Calculated properties

CdSnO3 (C2/m), biaxial ε_∥ = +0.8%, (100) plane; GGA-PBEsol; cell parameter a: 11.91 Å; b-axis lattice constant: 3.283 Å; lattice constant c: 7.398 Å; calculated density: 6.690 g/cm3; ⟨d_NN⟩: 2.060 Å; minimum first-shell coordination distance d_min of O: 2.003 Å [lab value: unstrained CdSnO3 (perovskite type, Pnma): density 7.615 g/cm³ (X-ray cell volume)]
ordered Sn0.5Ge0.5Se0.5Te0.5 (P4/mmm); GGA-PBEsol; cell parameter a: 4.239 Å; lattice constant c: 5.901 Å; calculated density: 6.231 g/cm3; ⟨d_NN⟩: 2.951 Å
A15 Ti3Sb; GGA-PBE; cell parameter a: 5.220 Å; calculated density: 6.198 g/cm3; ⟨d_NN⟩: 2.687 Å [lab value: a = 5.223 Å (polycrystal, 295 K, powder X-ray diffraction)]
ordered GaP0.4As0.6 (I-4m2), biaxial ε_∥ = -0.8%, (001) plane; DFT-LDA; cell parameter a: 3.878 Å; lattice constant c: 27.77 Å; calculated density: 5.053 g/cm3; ⟨d_NN⟩: 2.373 Å; minimum first-shell coordination distance d_min of P: 2.351 Å; maximum first-shell P–neighbour separation r_max: 2.351 Å
Y2MoN2O2 (P-6m2), at 2.5 GPa; GGA-PBE; cell parameter a: 3.368 Å; lattice constant c: 9.676 Å; calculated density: 5.830 g/cm3; ⟨d_NN⟩: 2.166 Å; average Y-site bond length (6 nearest neighbors): 2.376 Å
ordered WS1.5Se0.5 (P3m1), biaxial ε_∥ = +1%, (0001) plane; PBE+D3(BJ); cell parameter a: 3.216 Å; lattice constant c: 12.26 Å; calculated density: 8.211 g/cm3; ⟨d_NN⟩: 2.436 Å; minimum first-shell coordination distance d_min of S: 2.412 Å; maximum first-shell S–neighbour separation r_max: 2.421 Å
Ag3Sb (Pmm2), -2% uniaxial strain parallel to [001]; r2SCAN meta-GGA; cell parameter a: 3.332 Å; b-axis lattice constant: 4.703 Å; lattice constant c: 5.017 Å; calculated density: 9.406 g/cm3; ⟨d_NN⟩: 2.920 Å; minimum first-shell coordination distance d_min of Ag: 2.903 Å [lab value: Ag3Sb (Pmm2): a = 2.979, b = 4.813, c = 5.215 Å (diffraction, on the paper's own axes); unstrained Ag3Sb (dyscrasite, Pmm2): density 9.72 g/cm³ (calculated from X-ray cell)]
β-quartz SiO2; GGA-PBE; cell parameter a: 5.107 Å; lattice constant c: 5.588 Å; calculated density: 2.371 g/cm3; ⟨d_NN⟩: 1.623 Å [lab value: a = 5.01, c = 5.47 Å (β-quartz), density 2.52 g/cm³ (high-temperature quartz, high-temperature form)]